{"compound": "tetragonal ReAuO₄", "space_group": "I4₁/a, tetragonal", "method": "GGA-PBEsol", "hole conductivity effective mass (directional harmonic mean) [m₀]": 1.514}
{"compound": "orthorhombic PtRu₃", "space_group": "Pmm2, orthorhombic", "method": "vdW-DF2", "V/N [Å^3/atom]": 15.5}
{"compound": "LiNbO2", "space_group": "P63/mmc", "system": "-1% biaxial strain in the (0001) plane", "method": "GGA-PBE", "wavenumber of the lowest-lying optical phonon at the Brillouin zone centre (negative if imaginary) [cm⁻¹]": 67.25, "mean electronic dielectric constant ε_∞": 8.500}
{"compound": "monoclinic ordered CdS₀.₅Se₀.₅", "space_group": "Cm, monoclinic", "method": "HSE06@PBE", "calculated energy gap [eV]": 1.69}
{"compound": "monoclinic Ga₆P₂AsSb₃", "space_group": "Pm, monoclinic", "system": "-0.8% (001) biaxial strain", "method": "AM05", "calculated energy gap [eV]": 0.00}
{"compound": "trigonal ordered Cd₀.₅Zn₀.₅O", "space_group": "P3m1, trigonal", "method": "MACE-MPA-0 (machine-learned potential)", "V/N [Å^3/atom]": 14.6}
{"compound": "Au2Na", "space_group": "Fd-3m", "system": "+0.75% uniaxial strain along [110]", "method": "GGA-PBE", "N(E) within ~0.2 eV of E_F [states/eV per atom]": 0.245, "E(ε) − E(0) [meV per atom]": 0.272, "applied uniaxial stress (σ > 0 for tension) [GPa]": 0.608}
{"compound": "NiSi2", "space_group": "Fm-3m", "method": "GGA-PBEsol", "V/N [Å^3/atom]": 13.1, "observed": "volume 13.17 Å³/atom (diffraction)"}